Computed values

At the evGW0@r2SCAN level, a zirconium substitutional on titanium in TiCr₂NiO₆ [R3] (1 out of 4) shows a theoretical largest energy gap near the Fermi level of 3.498 eV and a theoretical electronic gap between occupied and empty levels of 3.498 eV.
At the SCAN+rVV10 level, a neutral Al-on-Ga antisite in ScGaAl2N4 [Cmmm] (32-atom cell) shows a theoretical largest energy gap near the Fermi level of 2.497 eV and a theoretical electronic gap between occupied and empty levels of 2.497 eV.
At the hybrid DFT (HSE06) level, a neutral native zinc interstitial in Zn₂CaRb₂Se₄ [C2/m] (36-site supercell) shows a theoretical largest energy gap near the Fermi level of 1.860 eV and a theoretical electronic gap between occupied and empty levels of 1.860 eV.
At the DFT (r2SCAN) level, Sr substituting for Ca in scheelite-type CaMoO4 [I41/a] (10% Sr) shows a theoretical largest energy gap near the Fermi level of 3.837 eV and a theoretical electronic gap between occupied and empty levels of 3.837 eV. In experiments on undoped CaMoO4 (I41/a), the band gap is 4.76 eV (single crystal, optical absorption edge).